crystal & space group & case & functional & remark & result & lab value \\
\hline
AgSb$_{2}$F$_{12}$ & P-1 & - & DFT-LDA & doubtful: the average over energy may be far from the value at the Fermi level itself, and can even change the other way & density of states within about 0.4 eV of the Fermi energy 0.257 states/eV per atom & - \\
TiAg$_{2}$N$_{2}$ & P-3m1 & - & GGA-PBEsol & - & formation energy per atom -0.3 eV/atom & - \\
NiPtIr$_{2}$ & P4/mmm & - & vdW-DF2 & doubtful: it includes the strain energy of another functional's geometry & formation energy per atom 0.2 eV/atom & - \\
NiW$_{3}$Ti$_{2}$ & C2 & at a pressure of 8 GPa & HSE12s & - & calculated bandgap 0.0 eV & - \\
In$_{4}$NP$_{2}$As & Pm & biaxially strained by -1% in the (100) plane & GGA-PBEsol & - & average volume per atom 23 Å³ per atom & - \\
S & Pnnm & -3% biaxial strain in the (001) plane & HSE06+D3(BJ) & - & calculated minimum vertical band gap 3.236 eV & - \\
CrTl$_{2}$F$_{6}$ & P-3m1 & - & TM & doubtful: the cell isn't fully relaxed & calculated bandgap 0.0 eV & - \\
Ni$_{3}$Pd$_{2}$Co$_{2}$ & Cm & - & EAM (force field) & - & average volume per atom 12 Å³ per atom & - \\
Pt2Al3 & P63/mmc & - & HSE & - & density of states within about 0.2 eV of the Fermi energy 0.348 states/eV per atom & - \\
TaAs2 & C2/m & +1.5% uniaxial strain along [010] & r²SCAN & - & E$_{strained}$ − E$_{unstrained}$ 2.501 meV per atom; σ (uniaxial, tension positive) 2.972 GPa & - \\
Al$_{2}$Cu$_{5}$Ca$_{2}$ & P4/mmm & - & r²SCAN & - & crystal density 4.836 g/cc; mean nearest-neighbour distance 2.578 angstrom; unit-cell parameter a 4.376 angstrom; cell parameter along the c axis 8.103 angstrom; average Cu-site bond length (first coordination sphere) 2.687 angstrom & - \\
PtHgF₆ & R-3 & - & HSE & - & calculated minimum vertical band gap 3.725 eV & - \\
Rh2Ir4In7Sn & Pm & - & r²SCAN & - & crystal density 10.96 g/cc; mean nearest-neighbour distance 2.667 angstrom; unit-cell parameter a 7.512 angstrom; lattice parameter b 4.310 angstrom; cell parameter along the c axis 9.226 angstrom; β (conventional cell) 105.8 degrees & - \\
LiH$_{3}$NI & P2$_{1}$ & - & HSE06+D3 & - & conduction-band effective mass 0.39 m_0 & - \\
Ag$_{3}$Na$_{2}$FrSb$_{2}$ & R-3m & - & PET-MAD-S 1.6 (machine-learned potential) & - & bulk elastic modulus 19 GPa & - \\
LiSrAs & P6$_{3}$/mmc & - & DFT-LDA & doubtful: it includes the strain energy of another functional's geometry & formation energy per atom -1.1 eV/atom & - \\
MoCuO$_{4}$ & C2/c & - & GGA-PBEsol & - & average volume per atom 12 Å³ per atom & MoCuO4 (P-1): volume = 11.13 Å³/atom (diffraction) \\
CuTeBiSe & R3m & - & r²SCAN & - & conduction-band effective mass 0.43 m_0 & - \\
Al$_{3}$NiLa$_{3}$Ge$_{2}$ & P-62m & - & GGA-PBEsol & - & average volume per atom 21 Å³ per atom & - \\
Ru2Mn & P-3m1 & - & DFT-LDA & not the ground state; doubtful & magnetocrystalline anisotropy energy per unit volume (positive values favor an easy axis) 0.031 MJ/m³; local orbital moment on the most magnetic species 0.040 μB & - \\
Ag5Li3 & P4/mmm & - & r²SCAN & - & density of states within about 0.2 eV of the Fermi energy 0.321 states/eV per atom & - \\
Th$_{4}$N$_{2}$As$_{2}$SO & C222 & - & LDA (VWN) & - & conduction-band effective mass 0.35 m_0 & - \\
C$_{8}$H$_{32}$N$_{4}$O$_{16}$P$_{4}$ & I-4 & at a pressure of 1 GPa & HSE06+D3(BJ) & - & conduction-band effective mass 1.03 m_0 & - \\
SnAg$_{2}$STe$_{2}$ & P3m1 & fixed In$_{2}$SnSTe$_{2}$ cell & DFT-LDA & - & density of states within about 0.2 eV of the Fermi energy 0.768 states/eV per atom & - \\